Pd3P2S8 (P-3m1): theory against experiment

Highest zone-center phonon (calculated without LO-TO splitting): expt.: 720 cm⁻¹ (Raman) | calculated: PBE+D3(BJ) 700.6 cm⁻¹; r²SCAN+rVV10 717 cm⁻¹; r²SCAN 722 cm⁻¹
Volume: expt.: 22.54 Å³/atom (diffraction) | calculated: DFT-LDA 21.13 Å³/atom; SCAN 23.88 Å³/atom; r²SCAN+D3(BJ) 22.69 Å³/atom; PET-OMat-S+D3(BJ) (machine-learned potential) 21.65 Å³/atom; r²SCAN 24.27 Å³/atom; optB86b-vdW 22.86 Å³/atom; LAK 25 Å³/atom; r²SCAN-L 24.31 Å³/atom; PBE0 25.66 Å³/atom; GGA-PBEsol 23.3 Å³/atom; HSE 25.8 Å³/atom; vdW-DF2 26.33 Å³/atom; GGA-PBE 26.71 Å³/atom; optB88-vdW 23.42 Å³/atom
Lattice constant c: expt.: 7.239 Å (trigonal, single crystal) | calculated: r²SCAN-L 7.374 Å; MS2 7.398 Å; HSE 7.488 Å; rev-vdW-DF2 7.319 Å; r²SCAN+rVV10 7.242 Å; AM05 7.535 Å; PBE+D3 7.261 Å; DFT-LDA 7.165 Å; revTPSS 7.391 Å; GGA-PBE 7.619 Å; vdW-DF-cx 7.258 Å; GGA-PBEsol 7.259 Å; r²SCAN 7.317 Å; PBE0 7.468 Å